At the PBEsol level, B$_2$NTa$_2$ (P$\bar{6}$m2) shows a heat of formation of -0.91 eV per atom.

As measured, Co2MnSi (Fm-3m) has a formation enthalpy of -169.6 kJ/mol, or -0.4394 eV/atom (powder, 298 K, high-temperature direct synthesis calorimetry). According to r2SCAN, Heusler Co$_2$MnSi (Fm$\bar{3}$m) has a heat of formation of -0.49 eV per atom.

According to r2SCAN+rVV10, Bi2O(SeO3)2 (P42/ncm) has a heat of formation of -1.14 eV per atom.

At the PBEsol level, CuGeMg (F$\bar{4}$3m) shows a heat of formation of -0.15 eV per atom.

At the r2SCAN level, GaN$_3$Ra$_3$ (P2$_1$/c) shows a heat of formation of -0.44 eV per atom.

At the HSE06 level, CuNbMo2Se6 (Cmc21) shows a heat of formation of -0.77 eV per atom.

According to HSE06+D3, GeSbSe (Pnna) has a heat of formation of -0.12 eV per atom.

At the r2SCAN level, Al$_2$N$_4$W (R$\bar{3}$) shows a heat of formation of -1.08 eV per atom.

At the r2SCAN level, Cd$_2$CuS$_4$Sb$_2$Se$_2$Tl (I$\bar{4}$) shows a heat of formation of -0.49 eV per atom.

According to r2SCAN+rVV10, Cd$_2$Cs$_2$Te$_3$ (I4/m) has a heat of formation of -0.80 eV per atom.

At the r2SCAN level, Ni2W(CN)8 (I4/mcm) shows a heat of formation of 0.34 eV per atom.

At the PBEsol level, VCoB (P-62m) shows a heat of formation of -0.60 eV per atom.